[PBEsol] VSi (Cmmm, No. 65): near-Fermi-level density of states (DOS, window half-width ≈ 0.4 eV) = 0.735 states/eV per atom
[MACE-MPA-0 (machine-learned potential)] InMn₂LiTe₄ (I-42m, No. 121): bulk elastic modulus = 30 GPa
[SevenNet-0 (machine-learned potential)] BaSnZr2O6 (P4/mmm): enthalpy of formation = -2.78 eV per atom
[PBE] Cd₂PbSe₃ (P-3m1, No. 164): bulk elastic modulus = 55 GPa
[MACE-MPA-0 (machine-learned potential)] ordered SnZr₀.₅Ti₀.₅O₃ (Amm2, No. 38) (remark: without LO-TO splitting): highest phonon wavenumber at q = 0 (without LO–TO splitting) = 644 cm^-1
[PBEsol] TaScSr₂O₆ (C2/c, No. 15), +0.5% (001) biaxial strain: lowest zone-center optical phonon frequency (negative if imaginary) = -59.12 cm^-1
[SevenNet-0 (machine-learned potential)] TaScPb₂O₆ (Amm2, No. 38): Hill-averaged shear modulus G_H = 41.71 GPa, Hill Young's modulus E_H = 110.0 GPa
[PBE] In₂Ag₉Au (Cmmm, No. 65), -1.2% (001) biaxial strain: average volume per atom = 18.4 Å^3/atom
[PBE] rock-salt PbTe (Fm-3m): Hill-averaged shear modulus G_H = 24.09 GPa, Hill Young's modulus E_H = 59.84 GPa, C11 = 104.8 GPa, C12 = 5.61 GPa, C44 = 14.17 GPa [lab value: shear modulus 21.1 GPa (rock salt, ultrasonic sound velocity), Young's modulus 56 GPa (cubic, 293 K, polycrystal average from single-crystal data), C11 107.95 GPa (single crystal, 303.2 K), C12 7.64 GPa (altaite, 298 K), C44 13.22 GPa (rock salt, 300 K)]
[PBE] MgZnSe2 (P3m1), +2.25% uniaxial strain along [11-20]: static dielectric constant ε_0 = 9.2
[LDA] Cr2S3 (R-3), +0.8% uniaxial strain along [0001]: largest atomic spin magnetic moment = 2.043 μ_B, E(ε) − E(0) = 0.274 meV/atom, tension-positive uniaxial stress = 0.748 GPa [lab value: unstrained Cr2S3 (β, R-3): ordered moment 1.82 μB (for Cr, 4.2 K, Cr III site)]
[PBE+U] ordered CuAl₀.₅Ga₀.₅O₂ (P-3m1, No. 164): average volume per atom = 10.8 Å^3/atom
[PBEsol] cubic SrTiO3 (Pm-3m), at 2 GPa: calculated minimum direct band gap = 2.179 eV [lab value: SrTiO3 (cubic perovskite, Pm-3m) at ambient pressure: smallest direct gap 3.75 eV]
[PBEsol+D3(BJ)] SiPCl (P1): harmonic mean of the directional hole effective masses = 0.369 m0
[PBEsol] VCuOTe (P4/nmm, No. 129): average volume per atom = 15.2 Å^3/atom
[MACE-MPA-0 (machine-learned potential)] MgCdZn2O4 (Ima2): average volume per atom = 14.1 Å^3/atom
[PBE] C40 CrSi₂, -2.25% biaxial (0001) strain at constant perpendicular cell length: lowest zone-center optical phonon frequency (negative if imaginary) = 207.4 cm^-1
[PBE] FeCoNi2 (P-3m1): average volume per atom = 11.1 Å^3/atom
[SCAN] Hf3WFe8 (P3m1): magnetic moment per atom = 1.32 μ_B/atom
[PBEsol] LiI (P63mc), -1.5% biaxial strain in the (0001) plane: static dielectric constant ε_0 = 4.9 [lab value: unstrained LiI (Fm-3m): static permittivity 16.85]
[LDA] PbSi₂N₄ (Pm, No. 6) (remark: doubtful: it includes the strain energy of another functional's geometry): enthalpy of formation = -0.44 eV per atom
[HSE06@PBE] NaKO (F-43m, No. 216): calculated VBM–CBM gap = 3.10 eV
[PBE] Al4P3As (Amm2) (remark: without LO-TO splitting): highest phonon wavenumber at q = 0 (without LO–TO splitting) = 417 cm^-1
[PBE+D3(BJ)] W4S5Te3 (Cm), -1.2% biaxial strain in the (100) plane: electron band mass = 0.48 m0
[PBEsol] ordered Sn₀.₂₅Si₀.₂₅Ge₀.₅ (Pmm2, No. 25): average volume per atom = 24.8 Å^3/atom
[PET-MAD-S 1.6 (machine-learned potential)] ordered Sn₁.₅Ge₀.₅Pb (Imm2, No. 44): bulk elastic modulus = 40 GPa
[PBEsol] ZnK₄P₂ (R-3m, No. 166), +1% (0001) biaxial strain (remark: doubtful): static dielectric constant ε_0 = 8.7
[PBE] CuP₂ (P2₁/c, No. 14), -0.5% (010) biaxial strain (remark: doubtful): average in-plane stress (tensile positive) = -0.883 GPa
[WC] C54 TiSi₂, +2.25% biaxial (001) strain at constant perpendicular cell length: calculated VBM–CBM gap = 0.00 eV [lab value: unstrained TiSi2 (Fddd): band gap 0 eV (a metal, no gap)]
[revPBE] ZnTi₃ (Pm-3m, No. 221): average volume per atom = 16.6 Å^3/atom
[PET-OMat-S (machine-learned potential)] ordered PbS₀.₂Te₀.₈ (I4/mmm, No. 139): average volume per atom = 33.8 Å^3/atom
[HSE03] antifluorite Rb₂O: calculated VBM–CBM gap = 2.57 eV